Simulation summary

Cu3TiSe3I [R3m] by DFT (PBE) → theoretical electronic band gap 1.13 eV
YCaH₅ [P4/mmm] by r2SCANh → theoretical electronic band gap 0.00 eV
SnSr₂Te₃ [P-3m1] by HSE06 hybrid DFT → theoretical electronic band gap 1.86 eV
PrAg₂O₄ [I4₁/a] by DFT (PBE) (remark: 4f levels left out) → theoretical electronic band gap 0.00 eV
RbF₃ [I4/mcm] by PBE0 → theoretical electronic band gap 5.54 eV
BaMg2As2 [I4/mmm] by HSE06 hybrid DFT → theoretical electronic band gap 1.12 eV
Mg₃Sr₃P₄ [Cmc2₁] by r2SCAN+rVV10 → theoretical electronic band gap 1.65 eV
AuZnNaS₂ [Pccm] by r2SCAN+rVV10 → theoretical electronic band gap 2.56 eV
Th3NbAlSn4 [Cmcm] by r2SCAN meta-GGA → theoretical electronic band gap 0.00 eV
SrBa₂Cl₆ [Immm] by DD-r2SCANH with spin-orbit coupling → theoretical electronic band gap 8.54 eV
1T-Sc₂CCl₂ by HSE06 hybrid DFT → theoretical electronic band gap 1.63 eV
Ni₄Co₉La₂Ca₄Sb [I4/mcm] by r2SCAN meta-GGA → theoretical electronic band gap 0.00 eV
MgTe [P42/mnm] by HSE06 hybrid DFT → theoretical electronic band gap 3.28 eV [experiment: MgTe (phase not stated): band gap = 3.6 eV]
VZn₂N₃ [Cmc2₁] by r2SCAN+rVV10 → theoretical electronic band gap 1.45 eV [experiment: VZn2N3 (alloy, P63mc): band gap = 2.15 eV (film, optical transmittance edge)]
ZnKAs [P-6m2] by HSEsol → theoretical electronic band gap 1.03 eV
half-Heusler SnPdTi by r2SCAN meta-GGA → theoretical electronic band gap 0.55 eV
AlLiRb₄O₄ [I222] by r2SCAN meta-GGA → theoretical electronic band gap 3.49 eV
NdSiTe₃ [R-3] by DFT (PBE) (remark: 4f levels left out) → theoretical electronic band gap 1.01 eV
Ni₂BO₆Br [R3] by r2SCAN+U → theoretical electronic band gap 3.44 eV
MgCd2S3 [Imm2] by HSE06 with spin-orbit coupling → theoretical electronic band gap 2.80 eV
ordered Cs₀.₅Rb₀.₅CrCl₃ [P2₁] by r2SCAN meta-GGA → theoretical electronic band gap 1.69 eV
ordered In₀.₅Al₀.₅F₃ [Imma] by HSE06 hybrid DFT → theoretical electronic band gap 7.72 eV
CuLuSe₂ [P2/m] by HSE06 hybrid DFT → theoretical electronic band gap 1.62 eV
CaHfO3 [Cmcm] by HSE06 hybrid DFT → theoretical electronic band gap 4.68 eV
Zr₄CdBa₃O₁₂ [R3] by r2SCAN meta-GGA → theoretical electronic band gap 3.45 eV
ZrNiF₆ [R-3] by r2SCAN meta-GGA → theoretical electronic band gap 3.58 eV
FrBHBr₃ [Pnma] by HSE06+D3 → theoretical electronic band gap 5.90 eV
Rb₂GeAs₂ [Ibam] by HSE06 hybrid DFT → theoretical electronic band gap 1.62 eV
CrY₂O₄ [I4/mmm] by r2SCAN+U → theoretical electronic band gap 2.37 eV
Tl₂Si₂Te₅ [C2/c] by HSE06 hybrid DFT → theoretical electronic band gap 1.24 eV
In₂MgS₄ [Imma] by DD-r2SCANH with spin-orbit coupling → theoretical electronic band gap 2.44 eV
SnAg₄CaTe₄ [P4mm] by HSEsol → theoretical electronic band gap 0.15 eV